barium (Ba) [No. 229] by PBE => volume 63.1 Å³ per atom [experiment: volume = 62.50 Å³/atom (5 K, diffraction)]
α-magnesium antimonide by PBEsol => lattice constant a 4.555 Å, lattice constant c 7.182 Å, density 4.071 g/cm³, mean distance to the nearest neighbour 2.877 Å [experiment: a = 4.568, c = 7.229 Å (α), density = 4.088 g/cm³ (α)]
c-boron nitride, -2% uniaxial strain along [110] by r2SCAN => energy relative to the unstrained cell 7.360 meV/atom, uniaxial stress, positive in tension -19.78 GPa
fluorite-type PtIn2 by r2SCAN => resistivity at 300 K 5.7 μΩ cm
LiHg [No. 221], on the lattice of LiAg by LDA => theoretical band gap 0.00 eV
palladium (Pd) by PBEsol => resistivity at 300 K 8.3 μΩ cm [experiment: resistivity = 10.2 μΩ cm (fcc, 298 K)]
Ti2CS MAX phase, at 2.5 GPa by PBEsol => density of states within about 0.2 eV of the Fermi level 0.241 states/eV per atom
sodium chloride (NaCl), at 8 GPa by HSE06 => theoretical band gap 7.54 eV [experiment: NaCl (rocksalt, Fm-3m) at ambient pressure: band gap = 8.4 eV (80 K, direct, Γ15(3/2)-Γ1 interband threshold, optical absorption)]
ZrTaSi [No. 46] by PBEsol => lowest optical phonon at the zone centre (negative if imaginary) 107.6 cm⁻¹, electron-phonon coupling constant λ 0.361, electrons' mean free path at 300 K 5.760 nm
rhombohedral barium titanate, +1.5% biaxial strain in the (0001) plane, other dimensions held by GW (G0W0 from LDA) => theoretical smallest direct gap 4.582 eV [experiment: unstrained BaTiO3 (tetragonal, P4mm): smallest direct gap = 3.13 eV (single crystal, 298 K, from k^2 extrapolation, optical absorption edge)]
lithium antimonide (Li3Sb) [No. 225] by PBEsol (remark: without LO-TO splitting) => highest zone-center phonon frequency 344 cm⁻¹
Al3N2P [Imm2] by r2SCAN (remark: doubtful: the gap is so narrow that the bands may be crossed or inverted) => theoretical band gap 0.04 eV
body-centered cubic tantalum by PBEsol => volume 17.6 Å³ per atom [experiment: volume = 18.01 Å³/atom (diffraction)]
Y3PbC [No. 221] by PET-OMAD-S (machine-learned potential) => volume 22.9 Å³ per atom
ordered Hf0.5Ti0.5N [No. 160] by PBEsol (remark: without LO-TO splitting) => highest zone-center phonon frequency 552 cm⁻¹
zinc oxide (ZnO), -2.4% biaxial strain in the (0001) plane by HSE06@PBE => theoretical band gap 2.56 eV [experiment: unstrained ZnO (P63mc): band gap = 3.2 eV (bulk)]
Ta2WCN2 [No. 156] by SevenNet-0 (machine-learned potential) (remark: without LO-TO splitting) => highest zone-center phonon frequency 727 cm⁻¹
Lu [P63/mmc] by PBEsol => resistivity times mean free path, ρλ (in the basal plane) 13.46 10⁻¹⁶ Ω m², resistivity times mean free path, ρλ (along c) 5.788 10⁻¹⁶ Ω m²
CuAu-ordered In0.5Ga0.5P by PET-OMAD-S (machine-learned potential) => transverse speed of sound in a polycrystal 2.768 km/s, elastic Debye temperature 324.8 K
SrAl2 [No. 227], on the lattice of SrRh2 by PBEsol => mean distance to the nearest neighbour 2.850 Å, mean distance from the Al site to its 6 nearest neighbours 2.695 Å
cuprite-type silver oxide, at 3 GPa by r²SCANh => theoretical smallest direct gap 1.026 eV [experiment: Ag2O (Pn-3m) at ambient pressure: band gap = 1.35 eV (approximate)]
BaPd2P2 [No. 139] by LDA => formation energy -0.82 eV per atom
defect chalcopyrite CdGa2Te4 [I-4] by HSE06@PBE => theoretical band gap 1.74 eV
rock-salt SrSe [Fm-3m] by r2SCAN => mean electron effective mass 0.40 electron masses
LiF [Fm-3m], +3% uniaxial strain along [001], other dimensions held by PBEsol => energy relative to the unstrained cell 1.809 meV/atom, uniaxial stress, positive in tension 3.302 GPa
RbAgBr2 [No. 123] by r2SCAN (remark: doubtful: it includes the strain energy of another functional's geometry) => energy of mixing from RbBr and AgBr in the Fm-3m structure 162.0 meV/atom
ε-zirconium dihydride [No. 139], at 4 GPa by PBEsol => resistivity at 300 K 11.3 μΩ cm
ordered Na1.5Li0.5Te [No. 224] by PET-OMAD-S (machine-learned potential) => bulk modulus 21 GPa
IrO2 [P42/mnm], -1.5% biaxial strain in the (100) plane by LDA => density of states within about 0.2 eV of the Fermi level 0.469 states/eV per atom
platinum (Pt) by r2SCAN (remark: doubtful) => resistivity at 300 K 10.5 μΩ cm [experiment: resistivity = 10.6 μΩ cm (face-centered cubic)]
rhombohedral bismuth, at 2 GPa by LDA (remark: doubtful) => density of states within about 0.2 eV of the Fermi level 0.049 states/eV per atom
ordered W0.5Mo0.5GeSi [No. 123] by r2SCAN => elastic constant C33 466.9 GPa, elastic constant C44 190.4 GPa, Drude plasma energy (mean over directions) 2.435 eV, Drude plasma energy (in the basal plane) 2.284 eV, Drude plasma energy (along c) 2.712 eV, resistivity times mean free path, ρλ (mean over directions) 55.09 10⁻¹⁶ Ω m²